DFT results

LDA predicts that HfTiSiGeO8 (space group I-4m2) has a volume of 10 Å³/atom.

PBEsol gives tetragonal NbRu a bulk modulus of 255 GPa.

MACE-MPA-0 (machine-learned potential) predicts that LaSn2 (space group Cmce) has a formation energy of -0.6 eV/atom.

PBE gives pentavanadium trisilicide (space group P63/mcm) a density of 5.313 g/cm³, a mean distance to the nearest neighbour of 2.449 Å, a lattice constant a of 7.112 Å, a lattice constant c of 4.836 Å and a mean distance from the V site to its first shell of neighbours of 2.749 Å. In the lab, it shows a density of 5.27 g/cm³ (hexagonal, Mn5Si3 type, phase marked (C) in the table) and a = 7.121, c = 4.832 Å (Mn5Si3 type).

PBE predicts that Hf1 Nb1 O4 (space group Cmmm) has a density of 7.437 g/cm³, a mean distance to the nearest neighbour of 2.068 Å, a lattice constant a of 6.857 Å, a lattice constant b of 6.985 Å, a lattice constant c of 3.127 Å and a mean distance from the Hf site to its 6 nearest neighbours of 2.093 Å.

PET-OMAD-S (machine-learned potential) predicts that ordered Zr0.25Ti0.75Si (space group Pm) (-3.6% uniaxial strain along [100]) has a volume of 15 Å³/atom.

PBEsol gives Ge2 Ni1 Pd1 (space group Pmc21) (-2.25% uniaxial strain along [010]) a lattice constant a of 3.514 Å, a lattice constant b of 5.874 Å, a lattice constant c of 5.563 Å, a density of 8.976 g/cm³, a mean distance to the nearest neighbour of 2.389 Å and a shortest distance from Ge to its first shell of neighbours of 2.364 Å.

PET-OMat-S+D3(BJ) (machine-learned potential) predicts that Mg1 O6 Zn5 (space group P3m1) (+1% biaxial strain in the (0001) plane) has a volume of 12 Å³/atom.

PBEsol predicts that Al1 B1 N2 (space group P-4m2) (+1% biaxial strain in the (100) plane) (remark: doubtful) has a hole mass (harmonic mean over directions) of 0.714 m_e.

PBEsol gives K1 Nb2 O6 Rb1 (space group P4/mmm) (+1.6% uniaxial strain along [001]) a mean electron effective mass of 0.38 m_e.

WC predicts that C2 Cr1 Ta2 (space group R-3m) has a density of states at the Fermi level of 0.563 states/eV per atom, a spin polarisation near the Fermi level of 60.97 % and a largest spin moment on one atom of 1.367 μB.

r²SCAN gives As1 B4 Ga1 P4 (space group R3m) a density of 3.798 g/cm³, a mean distance to the nearest neighbour of 2.012 Å, a lattice constant a of 3.362 Å, a lattice constant c of 41.79 Å and a mean distance from the B site to its 4 nearest neighbours of 2.032 Å.

PBE gives a two-dimensional (2D) nanosheet of cadmium diiodide an electron affinity of 3.9 eV.

PET-OMat-S (machine-learned potential) gives Cd3 Ni3 Se4 (space group Pm) a lowest optical phonon at the zone centre (negative if imaginary) of 20.81 cm⁻¹.

PBEsol predicts that Co1 Fe1 Pt1 (space group I4mm) has a formation energy of -0.1 eV/atom.

PBE+U gives Mn3 Nb1 O16 P4 (space group Pm) a net magnetic moment of 0.6 μB/atom.

MS2 gives HfZr2VN4 (space group Pmm2) (remark: doubtful: the run may have ended in a false, metastable or unconverged electronic or spin state) a density of states within about 0.2 eV of the Fermi level of 0.440 states/eV per atom and a largest spin moment on one atom of 0.070 μB.

PET-MAD-S 1.6 (machine-learned potential) predicts that Bi1 La2 Pd2 (space group P4/mbm) has a bulk modulus of 63 GPa.

MACE-MPA-0 (machine-learned potential) gives Ag1 Au1 Cl3 Cs1 (space group Ama2) (+3.6% biaxial strain in the (001) plane) a volume of 38 Å³/atom.

PBE gives C12 Li1 Mg1 (space group P6/mmm) a density of states within about 0.4 eV of the Fermi level of 0.162 states/eV per atom, a shear modulus (Hill average) of 111.9 GPa, a Young's modulus (Hill average) of 272.0 GPa, an elastic constant C11 of 870.2 GPa, an elastic constant C12 of 142.1 GPa and an elastic constant C13 of 10.71 GPa.

LDA predicts that Au2 In1 Pd1 (space group P4/mmm) has a theoretical band gap of 0.0 eV.

r²SCAN predicts that Al4PAs3 (space group Amm2) has a formation energy of -0.7 eV/atom.

CHGNet 0.3.0 (machine-learned potential) predicts that Al1 Co1 Ru1 Sn1 (space group P4mm) has a volume of 14 Å³/atom.

LDA predicts that Br5 Cs3 Zn1 (space group I4/mcm) (-3% biaxial strain in the (001) plane) has a mean electron effective mass of 0.34 m_e.

PBE gives As2 Ga3 P1 (space group P3m1) a lattice constant a of 3.993 Å, a lattice constant c of 19.75 Å, a density of 4.749 g/cm³, a mean distance to the nearest neighbour of 2.438 Å, a shortest distance from P to its first shell of neighbours of 2.396 Å and a longest distance from P to its first shell of neighbours of 2.430 Å.

PET-OMAD-S+D3(BJ) (machine-learned potential) gives CdCl2 (space group R-3m) a volume of 23 Å³/atom. Measurements on it find a volume of 24.94 Å³/atom (diffraction).

PET-OMat-S (machine-learned potential) gives ordered Mo5Ge1.5Si1.5 (space group Fmm2) (-3.6% uniaxial strain along [100], other dimensions held) an energy relative to the unstrained cell of 24.43 meV/atom and a uniaxial stress, positive in tension of -15.09 GPa.

PBE gives Cd2 Se3 Te1 Zn2 (space group Pmm2) an elastic Debye temperature of 207.1 K.

SevenNet-0 (machine-learned potential) gives Cu1 Li1 Si1 (space group P-62m) a bulk modulus of 82 GPa.

SevenNet-l3i5 (machine-learned potential) gives Ca1 O3 Sb1 (space group Pm-3m) a volume of 14 Å³/atom.

PBE+rVV10L gives trigonal tellurium a volume of 33 Å³/atom. In experiments on it, the volume is 33.77 Å³/atom (diffraction).

PBE predicts that rock-salt lithium iodide has a shear modulus (Hill average) of 13.33 GPa, a Young's modulus (Hill average) of 32.52 GPa, a Poisson's ratio (Hill average) of 0.220, a longitudinal speed of sound in a polycrystal of 3.039 km/s and a transverse speed of sound in a polycrystal of 1.821 km/s. Experiment gives it a shear modulus of 10.89 GPa (NaCl structure, polycrystal, 298 K, Voigt-Reuss-Hill average of single-crystal constants, from single-crystal elastic constants), a Young's modulus of 27.45 GPa (NaCl structure, polycrystal, 298 K, Voigt-Reuss-Hill average of single-crystal constants, from single-crystal elastic constants), a Poisson's ratio of 0.261 (rock salt, single crystal, 295 K, Hill average of single-crystal constants, ultrasonic pulse), a longitudinal speed of sound of 2.844 km/s (NaCl structure, polycrystal, derived from elastic constants and density, VRH average) and a transverse speed of sound of 1.609 km/s (NaCl structure, polycrystal, derived from elastic constants and density, VRH average).